r2SCAN+D3(BJ) predicts that a two-dimensional structure of vanadium molybdenum selenide V2MoSe6 (space group C2/m) (2 layers thick) has a cleavage energy of 0.48 J/m^2.

hybrid DFT (HSE06) predicts that the (100) surface of hafnium silicide Hf3Si2 (space group P4/mbm) (film 7.0 angstroms in thickness) has a vacuum work function of 3.87 eV.

hybrid DFT (HSE06) predicts that Li_W in hP12-WB2 (space group P63/mmc) (site fraction 1/16) has an average DOS within approximately ±0.4 eV of the Fermi level of 0.218 states/eV per atom.

DFT (PBEsol) predicts that the lanthanum cobalt nickel arsenide LaCoNiAs2 (space group I-4m2) has a bulk modulus B of 113 GPa.

v2-sregTM predicts that the hafnium tin telluride HfSnTe4 (space group P3m1) has an average DOS within approximately ±0.4 eV of the Fermi level of 0.309 states/eV per atom.

SOGGA predicts that a neutral Al-on-Lu antisite in Lu3AlO6 (space group R-3) (40-atom cell, from the pure elements) (remark: doubtful: it includes the strain energy of another functional's geometry) has an E_f of 2.63 eV.

MACE-MPA-0 (machine-learned potential) predicts that the (100) surface of PtNi2Cu5 (space group I4/mmm) (9.0 Å film) has a surface energy of 1.69 J/m^2.

DFT (PBEsol) predicts that intermetallic Ag7Cu2 (001) (space group P-1) (film 12.0 angstroms in thickness) has an average DOS within approximately ±0.2 eV of the Fermi level of 0.255 states/eV per atom.

rMS-RPBEl predicts that the zirconium tin telluride ZrSnTe4 (space group P2/m) (remark: doubtful: it includes the strain energy of another functional's geometry) has a formation energy of -0.47 eV/atom.

DFT (LDA) gives Sn_Cu in tetragonal CuSrO2 (site fraction 1/8) (remark: doubtful: it includes the strain energy of another functional's geometry) a substitution energy of -1.14 eV.

DFT (r2SCAN) predicts that the (101) surface of cesium cobalt phosphide CsCo2P2 (space group I4/mmm) (film 14.1 angstroms in thickness) has a net magnetic moment μ of 0.10 μB/atom.

hybrid DFT (HSE06) gives Ba_La in La2SrS2F4 (space group I4/mmm) (site fraction 1/10) (remark: doubtful) a total spin moment ms of the cell of 0.000 μB and a largest on-site spin moment of 0.000 μB.

DFT (PBEsol) predicts that intermetallic BaCaPdAg (space group C2) has a bulk modulus B of 37 GPa.

When AuSn4 (Aea2) is measured, the volume is 24.84 Å³/atom (diffraction). DFT (r2SCAN) predicts that intermetallic AuSn4 (space group I41/a) has a volume per atom of 26.2 A^3/atom.

DFT (r2SCAN) gives the (100) surface of Cs2ReFBr5 (space group I4mm) (11.2 Å film) (remark: not the ground state) a theoretical electronic band gap of 1.47 eV.

WC predicts that Al8Pd6PtAgSr4 (space group I-42m) has an average DOS within approximately ±0.4 eV of the Fermi level of 0.500 states/eV per atom.

DFT (r2SCAN) predicts that the zirconium vanadium tungsten carbide ZrV2WC2 (space group Pmma) has an average DOS within approximately ±0.4 eV of the Fermi level of 0.468 states/eV per atom.

BEEF-vdW predicts that Li_i^× in RuPbTeO6 (space group P312) (periodic cell with 27 atoms) has a total spin moment ms of the cell of 5 μB and a largest on-site spin moment of 1.241 μB.

DFT (PBEsol) gives the cesium copper manganese chloride Cs2CuMnCl6 (space group I4/mmm) a bulk modulus B of 16 GPa.

DFT (r2SCAN) gives intermetallic Zr2MoAu (110) (space group P4/mmm) (film 7.2 angstroms in thickness) a vacuum work function of 4.14 eV.

r2SCAN-L predicts that a two-dimensional structure of ZrSeTe (space group P21/m) (2 layers thick) has an EA of 5.00 eV.

DFT (r2SCAN) predicts that C_O in barium lanthanum oxide BaLaO (space group P4/nmm) (site fraction 1/8) has an average DOS within approximately ±0.4 eV of the Fermi level of 0.997 states/eV per atom.

hybrid DFT (HSE06) predicts that ZnCd3Ge4N8 (space group P1) has a volume per atom of 12.7 A^3/atom.

hybrid DFT (HSE06) gives Mn_V (next to 1 Al, 7 Cr and 6 V) in intermetallic V6Cr5Al (space group C2/m) (site fraction 1/12) an average DOS within approximately ±0.4 eV of the Fermi level of 0.541 states/eV per atom.